Computed values

| formula | symmetry | case | theory | remark | result | measured |
|---|---|---|---|---|---|---|
| trigonal InGaAlP3 | #156 | - | DFT-PBEsol | - | electron effective mass 0.13 mₑ | - |
| rhombohedral Sb2Te3 | #166 | ultrathin sheet, 3 layers | PBE+D4 | - | electron affinity 4.3 eV | - |
| α-Ga2O3(0001) surface | #167 | 6.7 Å film | PET-MAD-S 1.6 (machine-learned potential) | - | γ_surf 1.1 J/m² | - |
| monoclinic ordered PdSi0.25Ge0.75 | #6 | - | AM05 | doubtful: it includes the strain energy of another functional's geometry | formation energy from the elements -0.5 eV atom⁻¹ | - |
| orthorhombic BN | #42 | ultrathin sheet, 1 layer | HSE06@PBE | - | theoretical smallest direct gap 6.122 eV | BN (hexagonal (layered), P63/mmc): smallest direct gap = 6.42 eV (film, 300 K, photocurrent excitation spectroscopy) |
| zincblende CdSe(110) surface | - | 4.4 Å film | DFT-PBE | - | VBM depth below vacuum 5.7 eV | CdSe (wurtzite, P63mc): ionisation energy = 6.62 eV ((110) face, photothreshold) |
| hcp Ca | - | - | PET-OMAD-S (machine-learned potential) | - | volume 41 Å³/atom | Ca (Fm-3m): volume = 43.63 Å³/atom (299 K, diffraction) |
| orthorhombic InBr(010) surface | #63 | 12.1 Å film | DFT-PBEsol | - | electron affinity 3.2 eV | - |